Computed values

hybrid DFT (HSE06) run on sulvanite (Cu₃VS₄) finished: theoretical E_g = 2.04 eV; vs measured: optical gap 1.3 eV (at an unstated temperature, by infrared absorption)
hybrid DFT (HSE06) run on Li2ZnSe2 (P3m1) finished: theoretical E_g = 2.49 eV
r2SCAN+U, at the ground state's structure run on K₃GdI₆ (P2₁/c) finished: estimated E_C − E_5d(Ce³⁺) = 0.69 eV
DFT (r2SCAN) run on La₃Pd₄ (R3̄) finished: mean atomic volume = 23.5 A^3/atom
DFT (r2SCAN) run on dihafnium nitride (Hf₂N) (Pnnm) finished: elastic shear modulus = 119 GPa, Young's modulus (Y) = 298 GPa
DFT (r2SCAN) run on Ti₃Cu₄(112) surface (I4/mmm) finished: surface energy per unit area = 2.05 J/m²
DFT (r2SCAN) run on SrZn₃Ga(112) surface (I4mm) finished: surface energy per unit area = 0.91 J/m²
r2SCAN+U run on NiTaO₄ (I4₁md) finished: crystallographic density D_x = 7.83 g/cc, formation energy ΔE_cp relative to the most competing phases = 90 meV atom⁻¹
r2SCAN+rVV10 run on GaBi (P4/nmm), (102) surface finished: surface energy per unit area = 0.43 J/m²
a search for surface states (r2SCAN+rVV10) run on Cu2MgSiSe4 (Pmn21) finished: theoretical intrusion of empty surface bands into the bulk gap = 0.00 eV, theoretical extent of occupied surface states into the band gap = 0.00 eV, theoretical total extent of surface states into the band gap = 0.00 eV
r2SCANh run on lithium vanadyl silicate (Li₂VSiO₅) (P4/nmm) (remark: the magnetic order is undecided) finished: magnetization M = 0.00 Bohr magnetons per atom
r2SCAN+rVV10 run on Hf2NbC3 (P-3m1) finished: crystallographic density D_x = 11.24 g/cc, formation energy ΔE_cp relative to the most competing phases = 0 meV atom⁻¹, cohesion energy = 8.20 eV atom⁻¹, DOS(E_F) = 0.24 per eV per atom
DFT (r2SCAN) run on Zr10Al3Sb3 (Fmm2) finished: mean atomic volume = 21.4 A^3/atom
r2SCAN+rVV10 run on Pr₇UN₈ (Fm3̄m) finished: compression modulus = 155 GPa
DFT (r2SCAN) run on TaSb₃O₇ (P2₁) finished: theoretical E_g = 3.10 eV
DFT (r2SCAN) run on Sr2ZnSn3 (P63/mmc), (10-14) surface finished: work function φ = 3.76 eV
DFT (PBEsol) run on TbDy₂Pd(021) surface (Pnma) finished: work function φ = 3.27 eV
DFT (r2SCAN) run on trilead tetraoxide (Pb₃O₄) (Pbam), (110)-oriented surface finished: ionization energy = 5.51 eV
DFT (r2SCAN) run on Ba₂LaTaO₆(111̄) surface (C2/m) finished: cation-site CO adsorption energy = -0.40 eV
DFT (r2SCAN) run on Ca₃In₂O₆ (Pmc2₁) finished: single-particle level of the hole polaron measured from the VBM = 1.76 eV, self-trapping energy E_ST of a hole = 0.724 eV
DFT (r2SCAN) run on Fe₁₃Si₃(210) surface (Pm3̄m) finished: surface energy per unit area = 2.32 J/m²
an optimally tuned hybrid (PBE-based, with a spin-orbit correction) run on CaSn₃S₄ (Cm) finished: theoretical E_g,dir − E_g,fund (OT hybrid functional) = 0.01 eV
DFT (r2SCAN) run on SmCuGe (P63/mmc) finished: compression modulus = 93 GPa
DFT (r2SCAN) run on NiIrF₆ (R3̄) finished: crystallographic density D_x = 6.30 g/cc, formation energy ΔE_cp relative to the most competing phases = -61 meV atom⁻¹, cohesion energy = 4.03 eV atom⁻¹
DFT (r2SCAN) run on KAu₃In₄ (Pnma), neutral K-site vacancy, under potassium-rich conditions finished: defect formation enthalpy ΔH_f = 1.76 eV
DFT (r2SCAN) run on Ag₂MgSiTe₄ (I4̄), elements: metals finished: minimum site-exchange energy of two unlike atoms = 0.22 eV
the study of doping limits (r2SCAN, against HSE06's band edges) run on CdGe₂O₅ (P1̄) finished: n-type doping limit (E_CBM − E_F) = -0.62 eV, p-type pinning energy relative to the VBM = 1.32 eV
r2SCAN+rVV10 run on Mg₂In₆Sn (P1̄) finished: elongation of the equilibrium morphology = 1.07, equilibrium morphology flatness = 1.036, area fraction of the dominant facet family in the Wulff shape = 20 %, ⟨γ⟩_Wulff = 0.59 J/m², formation energy at a particle size of 5 nm = 0.069 eV atom⁻¹, degree of sphericity of the equilibrium crystal habit = 0.93
RPBE run on La2Pd5Ge2 (P4/mmm), (112) surface, slab: large finished: DFT (RPBE) adsorption energy for H* = -0.496 eV
DFT (r2SCAN) run on BaB₄Se₇ (Pmn2₁) finished: E_form = -0.57 eV atom⁻¹
r2SCAN+rVV10 run on SrCa₂Sc₆O₁₂ (P3̄) finished: crystallographic density D_x = 4.15 g/cc, formation energy ΔE_cp relative to the most competing phases = 31 meV atom⁻¹, cohesion energy = 6.84 eV atom⁻¹
hybrid DFT (HSE06) run on Ga₈As₇P (F4̄3m) finished: theoretical E_g = 1.43 eV